DFT results

B3LYP gives Mg1 O2 Zn1 (No. 156) (lattice fixed to that of CdZnO2) a calculated band gap E_g of 3.2 eV. Experimentally, Mg1 O2 Zn1 (alloy, P63mc) has a band gap of 4.5 eV (film).
PBE+D3(BJ) gives Ga2 S1 Se1 (No. 156) (+2% [11-20] uniaxial strain) a volume of 23 Å³ per atom.
DFT (PBE) gives Ba3 Ge2 Si1 Sn3 (No. 155) a mass density of 5.364 g cm⁻³, a mean nearest-neighbour (NN) spacing of 3.034 Å, a unit cell dimension a of 8.267 Å, a c-axis lattice parameter of 14.77 Å and a ⟨d⟩ from the Sn site to its 3 NNs of 2.756 Å.
WC gives Pb7 S6 Se1 (No. 160) (remark: doubtful: it includes the strain energy of another functional's geometry) a ΔH_f of -0.3 eV/atom.
DFT-LDA predicts that skippenite (Bi2Se2Te) (R-3m) has a calculated minimum vertical band gap of 0.429 eV. In the lab, Bi2Se2Te (alloy, R-3m) shows a band gap of 0.25 eV (ARPES at 10-80 K).
DFT (PBEsol) predicts that La4 Ni3 O10 (No. 139) (biaxial ε_∥ = -1.6%, (001) plane) (remark: doubtful) has a spin polarization around the Fermi energy of -1.29 % and a highest spin moment of any atom of 0.100 Bohr magnetons.
DFT (PBE) predicts that Al1 N4 Sc2 Y1 (No. 8) (lattice fixed to that of Sc2InAlN4) (remark: doubtful: the gap is so narrow that the bands may be inverted) has a m_e* of 0.26 m_0.
AM05 gives a 2D sheet of Nb1 S1 Se1 (in-plane strain: +1.5%, biaxial) a work function Φ of 5.7 eV.
DFT (PBEsol) gives a 2D sheet of Ge1 S2 Se2 Sn1 (uniaxial strain ε_xx = +2.4%, x ∥ shortest lattice vector) a calculated band gap E_g of 0.4 eV.
r²SCAN+rVV10 predicts that H4MnO2Br2 (C2/m) (+1% uniaxial strain along [010]) (remark: not the ground state) has a highest spin moment of any atom of 4.539 Bohr magnetons.
hybrid DFT (HSE06) gives a 2D sheet of Hf2 S5 Se3 Zr2 a valence band maximum below the vacuum level of 6.5 eV.
PET-OMAD-S (machine-learned potential) predicts that Ge1 O6 Si2 (No. 21) (biaxial ε_∥ = -0.8%, (001) plane) has an energy relative to the unstrained structure of 0.643 meV/atom and an average in-plane stress (σ_xx + σ_yy)/2 (tensile > 0) of -0.865 GPa.
PET-OMAD-S (machine-learned potential) gives δ′-Ti2N (I41/amd) (-1.5% biaxial strain in the (001) plane) a volume of 12 Å³ per atom. In experiments on unstrained Ti2N (I41/amd), the volume is 12.58 Å³/atom (diffraction).
DFT (PBEsol) gives TaHfPt2Te8 (P2/m) a volume of 27 Å³ per atom.
EAM (force field) predicts that Mo3 Ta1 (No. 223) (remark: without LO-TO splitting) has a highest Γ-point phonon frequency of 329 cm-1.
DFT (PBE) predicts that Al1 Ta1 (No. 187) has a ΔH_f of -0.2 eV/atom. When Al1 Ta1 (phase not stated) is measured, the formation enthalpy is -19.2 kcal/mol (298 K).
PBEsol+D3(BJ) gives PI3 (R-3) a harmonic average of the effective mass of holes over crystal directions of 9.106 m_0.
DFT (PBEsol) gives Ge1 O4 Si1 (No. 150) (P321 ordering, 62% unlike pairs) a volume of 17 Å³ per atom.
DFT (PBEsol) gives Co1 Cu1 Si2 (No. 31) (biaxial ε_∥ = -2.25%, (100) plane) a N(E) within ~0.2 eV of E_F of 0.346 states/eV per atom.
PET-MAD-S 1.6 (machine-learned potential) predicts that Cu1 F1 P1 Pb1 (No. 123) has a lowest zone-centre optic mode frequency (negative when imaginary) of -81.97 cm-1.
HSEsol predicts that a sheet of SnSe2 has a valence band maximum below the vacuum level of 6.2 eV.
DFT-LDA predicts that SnO2 (P42/nmc) has a calculated minimum vertical band gap of 1.223 eV. When SnO2 (P42/mnm) is measured, the band gap is 3.6 eV (0 K).
PET-MAD-S 1.6 (machine-learned potential) predicts that Ge1 N8 Si4 Ti1 (No. 6) has a ΔH_f of -1.1 eV/atom.
DFT (PBE) predicts that Al1 P2 Sb1 (No. 115) has a mass density of 3.456 g cm⁻³, a mean nearest-neighbour (NN) spacing of 2.474 Å, a unit cell dimension a of 4.016 Å, a c-axis lattice parameter of 6.277 Å and a ⟨d⟩ from the Sb site to its 4 NNs of 2.725 Å.